Mg4RhPd2Au (R-3m), +2% uniaxial strain along [0001], other dimensions held
functional: PBEsol
lowest optical phonon at the zone centre (negative if imaginary): 76.20 cm⁻¹

InAl₂P₂As (I4̄m2), (110) biaxial strain, ε = -1.5%
functional: SG4
energy relative to the unstrained cell: 3.440 meV/atom
mean in-plane stress, positive in tension: -1.635 GPa

HgSc2SeTe3 (P1)
functional: PBEsol
volume: 33.2 Å³/atom

ordered Mg₀.₇₅Hg₀.₂₅Te (P4̄3m)
functional: PBEsol+D3
volume: 33.3 Å³/atom

wolframite-type MgWO₄, (001) biaxial strain, ε = +2%
functional: PET-OMAD-S (machine-learned potential)
remark: without LO-TO splitting
top optical phonon: 879 cm-1
experiment: unstrained MgWO4 (wolframite, P2/c): highest zone-centre phonon 916.8 cm⁻¹ (298 K, highest Raman-active mode, Ag; infrared modes not listed, Raman spectroscopy)

CaMn2O8 (P-3m1)
functional: optB86b-vdW+U
remark: without LO-TO splitting
top optical phonon: 987 cm-1

BaSrGa4O8 (P-31m)
functional: PBEsol
volume: 14.5 Å³/atom

orthorhombic tridymite (SiO₂) (C222₁)
functional: B3LYP
calculated smallest direct gap: 7.640 eV
experiment: SiO2 (P42/mnm): optical gap 8.75 eV (single crystal, 290 K, optical absorption threshold)

IrPtAl₂ (Cmme)
functional: r²SCAN
volume: 14.2 Å³/atom

Ag₂HgSnS₄ (I4̄2m), uniaxial [001] strain of -0.5%
functional: r²SCAN
lowest optical phonon at the zone centre (negative if imaginary): 23.09 cm⁻¹

Fe₇Ni (Im3̄m)
functional: HSE06
density of states within about 0.2 eV of the Fermi level: 0.500 states/eV per atom
spin polarisation near the Fermi level: -61.62 %
largest spin moment on one atom: 3.084 μB

wurtzite CdTe (P63mc), +0.75% biaxial strain in the (11-20) plane
functional: MS1
energy relative to the unstrained cell: 0.588 meV/atom
mean in-plane stress, positive in tension: 0.481 GPa

Ti3AlC2N2 (P3m1)
functional: PBEsol
bulk modulus: 214 GPa

CsLiSnBr₄Cl₂ (C2)
functional: PET-MAD-S 1.6 (machine-learned potential)
remark: without LO-TO splitting
top optical phonon: 289 cm-1

CdHg₃Zn₂Se₆ (Cm)
functional: Stillinger-Weber (force field)
shear modulus (Hill average): 22.87 GPa
Young's modulus (Hill average): 60.51 GPa
highest zone-centre vibration of the computed cell: 312.9 cm⁻¹
energy of mixing from Hg2ZnSe3 and Cd2ZnSe3 in the P3m1 structure: 0.149 meV/atom
Poisson's ratio (Hill average): 0.323
longitudinal speed of sound in a polycrystal: 3.535 km/s

CdBeSSe (P3m1)
functional: r²SCAN
lowest optical phonon at the zone centre (negative if imaginary): 28.53 cm⁻¹
mean electronic relative permittivity: 5.563
long-wavelength refractive index (mean over directions): 2.359
birefringence (extraordinary less ordinary index): 0.117

GaAsS₄ (I4̄), at a pressure of 4.5 GPa
functional: r²SCAN
remark: without LO-TO splitting
top optical phonon: 422 cm-1

Cu₂In (Cmcm)
functional: LDA
volume: 14.2 Å³/atom

CaMg6La (P-6m2)
functional: HSE06
remark: doubtful: it includes the strain energy of another functional's geometry
energy of formation: -0.08 eV/atom

ZrMo₃Ga₂C₂ (P3m1)
functional: PBEsol
lowest optical phonon at the zone centre (negative if imaginary): 82.46 cm⁻¹
resistivity from phonons at 300 K (in the basal plane): 27.73 μΩ cm
resistivity from phonons at 300 K (along c): 280.4 μΩ cm
electron-phonon coupling constant λ: 0.595
electrons' mean free path at 300 K: 3.686 nm

NiAs-type SnCu, (101̄0) biaxial strain, ε = -2.4%
functional: HSE06
calculated band gap: 0.00 eV

RbLi₂SbBr₆ (R3̄), (0001) biaxial strain, ε = -1.6%
functional: PET-MAD-S 1.6 (machine-learned potential)
remark: without LO-TO splitting
top optical phonon: 262 cm-1

Pt₅AuIn₂ (I4/mmm)
functional: r²SCAN
resistivity from phonons at 300 K (in the basal plane): 19.91 μΩ cm
resistivity from phonons at 300 K (along c): 20.77 μΩ cm
electron-phonon coupling constant λ: 0.288
electrons' mean free path at 300 K: 8.545 nm

Zr₃PtRh₂Zn₃ (P6̄2m)
functional: HSE06
calculated band gap: 0.00 eV